LaGe5 (space group No. 71), under biaxial strain of +1.5% in the (100) plane; PBEsol; theoretical electronic band gap 0.00 eV [experiment: unstrained LaGe5 (Immm): band gap 0 eV (a metal, no gap)]
InAlSTe (space group No. 6), under biaxial strain of -1% in the (001) plane; HSE06; theoretical electronic band gap 1.09 eV
ZrPd8 (space group I4/mmm); HSE06; theoretical electronic band gap 0.00 eV
Rb3AgI4 (space group No. 65); SOGGA11-X; theoretical electronic band gap 5.11 eV
Sn2TiO4 (space group No. 135); RS-DDH; theoretical electronic band gap 2.09 eV [experiment: optical gap 1.5 eV (roughly, the onset of the photovoltage, at an unstated temperature, by surface photovoltage spectroscopy, on a powder)]
CrAg3Se4 (space group No. 215); HSE06 (remark: doubtful: the cell isn't fully relaxed); theoretical electronic band gap 0.00 eV
Ca6InGaO2 (space group No. 225), pressure: 2 GPa; r²SCAN; theoretical electronic band gap 0.00 eV
h-TiAl2; HSE03; theoretical electronic band gap 0.00 eV
CaAg2Se2 (space group No. 164); HSE06; theoretical electronic band gap 1.51 eV
CdZnTe2 (space group No. 31); SCAN+rVV10; theoretical electronic band gap 1.11 eV
KScTe2 (space group No. 166); r2SCAN+D3(BJ)-ATM; theoretical electronic band gap 1.15 eV
GaAl2N2Sb (space group P21), on the lattice of GaAl2N2As; SCAN; theoretical electronic band gap 1.17 eV
Zr4Ta4SiGe3 (space group No. 107); r2SCAN+rVV10; theoretical electronic band gap 0.00 eV
cubic perovskite strontium metasilicate; r²SCAN; theoretical electronic band gap 3.67 eV
InAl2N3 (space group No. 164), uniaxially strained by +2% along [1-100]; B3LYP; theoretical electronic band gap 4.00 eV
Hf2Se3Te (space group P3m1), -2.25% uniaxial strain along [1-100], other dimensions held; optB88-vdW; theoretical electronic band gap 0.00 eV
tetradymite-type Bi2Te2Se, [11-20]–[1-100] shear strain: +1.8%; evGW0@r2SCAN; theoretical electronic band gap 0.66 eV [experiment: Bi2Te2Se (R-3m): band gap 0.3 eV (n-type)]
MnFeZnAl3 (space group No. 139), in the unit cell of MnFeAgAl3; HSE06; theoretical electronic band gap 0.00 eV
Cs2PbF6 (space group P-3m1); HSE06; theoretical electronic band gap 5.95 eV
Cu2HgBr2I2 (space group P1); GW (G0W0 from r2SCAN); theoretical electronic band gap 1.37 eV
MgFeNi2C (space group No. 123); PBEsol+SOC; theoretical electronic band gap 0.00 eV
GaAlBP3 (space group No. 156), under biaxial strain of -0.75% in the (0001) plane; GW (G0W0 from HSE06); theoretical electronic band gap 1.84 eV
Na2TeO3 (sodium tellurite) (space group No. 150); DD-r2SCANH; theoretical electronic band gap 5.91 eV
Sc3CoAl3Sn2 (space group No. 189); LDA; theoretical electronic band gap 0.00 eV